formula	space group	measured	method	result
La$_{3}$CI$_{6}$	P-1, triclinic	-	DFT-r2SCAN	theoretical density 4.19 g/cm^3; formation energy with respect to competing phases 51 meV/atom; cohesive energy of the solid 4.23 eV atom⁻¹
Mg$_{2}$Ti$_{3}$N$_{5}$	R-3m, rhombohedral	-	DFT-r2SCAN	theoretical density 4.49 g/cm^3; formation energy with respect to competing phases -2 meV/atom; cohesive energy of the solid 5.79 eV atom⁻¹; density of states at the Fermi level 0.15 per eV per atom
Cd$_{2}$PCl	I-42d, tetragonal	-	r²SCAN+rVV10	theoretical density 4.43 g/cm^3; formation energy with respect to competing phases 61 meV/atom; cohesive energy of the solid 2.45 eV atom⁻¹
BiInTeSe	R3m, rhombohedral	-	HSE06+D3	theoretical density 7.70 g/cm^3; formation energy with respect to competing phases 81 meV/atom
Rb$_{2}$W$_{3}$Mo$_{3}$Te$_{3}$Se$_{3}$	P-6, hexagonal	-	r²SCAN+rVV10	theoretical density 7.44 g/cm^3; cohesive energy of the solid 4.92 eV atom⁻¹
SrNi$_{3}$As$_{3}$	Pm-3, cubic	-	DFT-r2SCAN	theoretical density 6.18 g/cm^3; cohesive energy of the solid 4.01 eV atom⁻¹; density of states at the Fermi level 0.782 per eV per atom
NaLiBeF$_{4}$	I-4, tetragonal	-	DFT-r2SCAN	theoretical density 2.49 g/cm^3; formation energy with respect to competing phases 38 meV/atom; cohesive energy of the solid 4.68 eV atom⁻¹
HfTeS	C2/m, monoclinic	-	r²SCAN+rVV10	theoretical density 6.98 g/cm^3; formation energy with respect to competing phases 19 meV/atom; cohesive energy of the solid 5.47 eV atom⁻¹; density of states at the Fermi level 0.11 per eV per atom
ErTi$_{2}$Pt$_{9}$	P4/mmm, tetragonal	-	DFT-r2SCAN	theoretical density 17.86 g/cm^3; formation energy with respect to competing phases -6 meV/atom; density of states at the Fermi level 0.32 per eV per atom
wurtzite AgBr	P63mc	AgBr (Fm-3m): cohesive energy = 2.55 eV per atom; AgBr (face centered cubic, Fm-3m): density = 6.47 g/cm³	DFT-r2SCAN	theoretical density 5.12 g/cm^3; cohesive energy of the solid 2.53 eV atom⁻¹
Ca$_{6}$LaPt$_{3}$	P6$_{3}$mc, hexagonal	-	DFT-r2SCAN	theoretical density 5.42 g/cm^3; formation energy with respect to competing phases 25 meV/atom; cohesive energy of the solid 4.11 eV atom⁻¹; density of states at the Fermi level 0.53 per eV per atom
Nb$_{3}$W	Cmme, orthorhombic	-	DFT-r2SCAN	theoretical density 11.03 g/cm^3; formation energy with respect to competing phases 18 meV/atom; cohesive energy of the solid 6.83 eV atom⁻¹; density of states at the Fermi level 1.10 per eV per atom
Hf$_{6}$PtPb	Pm-3, cubic	-	DFT-r2SCAN	theoretical density 14.74 g/cm^3; formation energy with respect to competing phases 71 meV/atom; cohesive energy of the solid 6.14 eV atom⁻¹; density of states at the Fermi level 0.92 per eV per atom
CuInS2	Pmc21	CuInS2 (chalcopyrite, I-42d): density = 4.75 g/cm³	DFT-r2SCAN	theoretical density 4.74 g/cm^3; formation energy with respect to competing phases 5 meV/atom; cohesive energy of the solid 3.69 eV atom⁻¹
Ta5S8	P63/mmc	-	DFT-r2SCAN	theoretical density 8.05 g/cm^3; formation energy with respect to competing phases -8 meV/atom; cohesive energy of the solid 6.12 eV atom⁻¹; density of states at the Fermi level 0.35 per eV per atom
β-TeO$_{3}$	-	density = 5.07 g/cm³	DFT-r2SCAN	theoretical density 6.32 g/cm^3; formation energy with respect to competing phases -52 meV/atom; cohesive energy of the solid 3.63 eV atom⁻¹
Pt$_{2}$VO$_{6}$	C2/m, monoclinic	-	r²SCAN+U	theoretical density 9.01 g/cm^3; formation energy with respect to competing phases 45 meV/atom
Mg4B6O13	I-43m	-	DFT-r2SCAN	theoretical density 2.94 g/cm^3; formation energy with respect to competing phases 19 meV/atom; cohesive energy of the solid 6.29 eV atom⁻¹
NF3	Pa-3	-	r²SCAN+rVV10	theoretical density 2.16 g/cm^3; formation energy with respect to competing phases 6 meV/atom; cohesive energy of the solid 2.43 eV atom⁻¹
Nb$_{5}$V$_{4}$O$_{12}$	Pm, monoclinic	-	r²SCAN+U	theoretical density 5.89 g/cm^3; formation energy with respect to competing phases 151 meV/atom; density of states at the Fermi level 0.06 per eV per atom
Sc$_{2}$O$_{3}$	Pbcn, orthorhombic	Sc2O3 (Ia-3): cohesive energy = 7.03 eV per atom (with the zero-point motion left in, extrapolated to 0 K, from enthalpies of formation and atomisation); Sc2O3 (cubic, Ia-3): density = 3.86 g/cm³	DFT-r2SCAN	theoretical density 4.06 g/cm^3; formation energy with respect to competing phases 72 meV/atom; cohesive energy of the solid 7.09 eV atom⁻¹
Rh3PbGe2	P-62m	-	DFT-r2SCAN	theoretical density 10.41 g/cm^3; cohesive energy of the solid 4.87 eV atom⁻¹; density of states at the Fermi level 0.352 per eV per atom
delta′-Ti$_{2}$N	-	Ti2N (P42/mnm): density = 4.913 g/cm³ (X-ray density)	DFT-r2SCAN	theoretical density 4.83 g/cm^3; formation energy with respect to competing phases 16 meV/atom; cohesive energy of the solid 6.16 eV atom⁻¹; density of states at the Fermi level 0.41 per eV per atom
W$_{2}$Si$_{3}$O$_{12}$	R-3c, rhombohedral	-	DFT-r2SCAN	theoretical density 4.38 g/cm^3; formation energy with respect to competing phases 59 meV/atom; cohesive energy of the solid 6.40 eV atom⁻¹